Simulation summary

GeSi4C4Sn in Cm, P substituting for Si (site 1 of 4), 1 in 12
functional: DFT (r2SCAN)
energy of substitution: 1.70 eV

C4 Si3 Sn1 in P4̄3m, cubic, P at the Sn position (P(Sn)), on 1 of 4 sublattice sites
functional: DFT (LDA)
remark: doubtful: it includes the strain energy of another functional's geometry
energy of substitution: -1.49 eV

Al1 Ga1 N2 (112̄0) surface in P3m1, trigonal, 6.3 Å thick layer
functional: DFT (PBEsol)
surface energy per unit area: 2.10 J/m²

Al5 As1 P4 (100) surface in Imm2, orthorhombic, 7.8 Å thick layer
functional: HSE06@PBE
IP: 6.13 eV

Ru5Rh2 in C2/m, (100) surface, 4.4 Å film
functional: DFT (r2SCAN)
average distance from each atom to its closest neighbor: 2.501 Å
z_max − z_min of the slab's atomic positions: 3.442 Å
minimum distance between any two atoms: 2.458 Å

β-Sn₃N₄
functional: SevenNet-0 (machine-learned potential)
elastic stiffness c44: 19.61 GPa
ν_VRH: 0.373
estimated Vickers hardness (empirical correlation): 4.290 GPa
vL (polycrystal): 5.001 km/s
aggregate shear-wave velocity VS: 2.249 km/s
Debye temperature from elastic wave velocities: 291.4 K
experimental value: Sn3N4 (Fd-3m): nanoindentation hardness = 13 GPa (polycrystal, load 0.003 N, nanoindentation)

vacancy-ordered double perovskite Cs₂PtI₆
functional: DFT (r2SCAN)
GH: 5.79 GPa
Young's modulus E in the Hill approximation: 14.65 GPa
elastic stiffness c11: 15.55 GPa
elastic stiffness c12: 7.75 GPa
elastic stiffness c44: 7.56 GPa
ν_VRH: 0.264

Ga1 In1 Sb2 in C222, orthorhombic
functional: DFT (r2SCAN)
remark: doubtful: it includes the strain energy of another functional's geometry
formation energy: 0.04 eV/atom

S2 Sn1 (110) surface in I4̄2d, tetragonal, 9.7 Å thick layer
functional: MS2
IP: 6.74 eV
experimental value: S2 Sn1 (P-3m1): ionisation energy = 6.44 eV (single crystal, 300 K, slight surface contamination, possible band bending, XPS)

Ge2 Se1 Sn1 Te2 in P3m1, trigonal
functional: GLLB-SC
calculated direct gap Eg,dir: 0.454 eV

C2 Na1 O6 Y1 in C2, monoclinic, B at the C position (B(C)), on 1 of 6 sublattice sites
functional: DFT (PBE)
M_tot per cell: 1 Bohr magnetons
largest on-site spin moment: 0.364 Bohr magnetons

Mg1 O2 Sn1 in Pm, monoclinic, neutral Mg on the Sn site (Mg(Sn)) (site 1 of 3), supercell of 24 atoms
functional: rev-vdW-DF2
mean outward displacement of first-shell atoms from the defect site: 0.016 Å
maximum change in position of a host atom: 0.321 Å

Ge1 Mo1 Si5 W2 in Cm, monoclinic, neutral Si vacancy (V(Si)) (next to 1 Ge, 1 Mo, 4 Si and 4 W), vs. pure elements, 27 atoms/cell
functional: DFT (PBEsol)
energy of formation: 2.92 eV

Ga1 In1 Te5 (100) surface in I4̄, tetragonal, 11.9 Å thick layer
functional: DFT (PBEsol)
surface energy per unit area: 0.24 J/m²

HfTiCl8 in P2, neutral Cl vacancy (site 4 of 4), 30-atom cell
functional: PBE+D3(BJ)
M_tot per cell: 1 Bohr magnetons
largest on-site spin moment: 0.524 Bohr magnetons

Mg3Cd in P63/mmc, neutral Cd vacancy, 24-atom cell, Cd-rich
functional: r2SCAN+D3(BJ)
remark: doubtful: it includes the strain energy of another functional's geometry
energy of formation: 1.47 eV

Rh2 Sn1 V1 (100) surface in I4/mmm, tetragonal, 8.0 Å thick layer
functional: DFT (PBEsol)
surface energy per unit area: 2.12 J/m²

Hg1 Te2 Zn1 (112̄0) surface in R3m, rhombohedral, 4.5 Å thick layer
functional: DFT (PBE)
EA: 3.63 eV

C1 Hf3 N2 in I4/mmm, tetragonal, neutral Hf vacancy (V(Hf)) (next to 1 C and 5 N), supercell of 30 atoms
functional: DFT (PBE)
average DOS within approximately ±0.4 eV of the Fermi level: 0.205 states/eV per atom

Ge1 O4 Sn1 (100) surface in Cmmm, orthorhombic, 16.3 Å thick layer
functional: DFT (PBE)
average distance from each atom to its closest neighbor: 1.935 Å
z_max − z_min of the slab's atomic positions: 15.88 Å
minimum distance between any two atoms: 1.818 Å

C1 Ge1 Si2 in P4̄m2, tetragonal
functional: GFN1-xTB (tight binding)
volume: 16.3 Å³/atom

Ga1 In1 Se2 in R3m, rhombohedral, 2D sheet, 2-layer-thick film
functional: PBE+D3(BJ)
remark: doubtful
EA: 4.73 eV

As1 Ga2 In1 P2 in Imm2, orthorhombic
functional: PW91
formation energy: -0.33 eV/atom

Ag1 Cu1 Mg2 Ni2 Y4 in Amm2, orthorhombic
functional: DFT (PBE)
average DOS within approximately ±0.4 eV of the Fermi level: 0.790 states/eV per atom
energy relative to the composition-weighted average of MgY₂NiAg and MgY₂NiCu in their Cmmm forms: 2.848 meV/atom

Ge2 Sn1 (112̄0) surface in P3̄m1, trigonal, H-capped slab of thickness 4.3 Å
functional: DFT (LDA)
IP: 4.83 eV

white tin (Sn)
functional: DFT (PBEsol)
average DOS within approximately ±0.2 eV of the Fermi level: 0.471 states/eV per atom
avg. Fermi velocity vF: 12.85 10⁵ m/s

α-SnO in P4/nmm, sheet, 1 layer
functional: PBE+D3(BJ)
EA: 2.36 eV
experimental value: SnO (P4/nmm): electron affinity = 3.8 eV (printed film about 4 nm thick, UPS)

L10 AgAu (101) surface in P4/mmm, tetragonal, 9.6 Å thick layer
functional: DFT (PBE)
average distance from each atom to its closest neighbor: 2.904 Å
z_max − z_min of the slab's atomic positions: 7.227 Å
minimum distance between any two atoms: 2.889 Å

PtNi2 in P21/m, (010) surface, 4.0 Å film
functional: DFT (PBEsol)
magnetization M: 0.69 μ_B/atom

Ag1 Cu3 Pt2 (010) surface in Amm2, orthorhombic, 7.4 Å thick layer
functional: DFT (r2SCAN)
calculated band gap Eg: 0.00 eV

Al1 As3 Ga1 In2 Sb1 in Pmm2, orthorhombic
functional: HSE06+D3(BJ)
calculated band gap Eg: 0.95 eV

3R-CuInO₂ (112̄0) surface, 10.1 Å thick layer
functional: MACE-MPA-0+D3(BJ) (machine-learned potential)
surface energy per unit area: 1.11 J/m²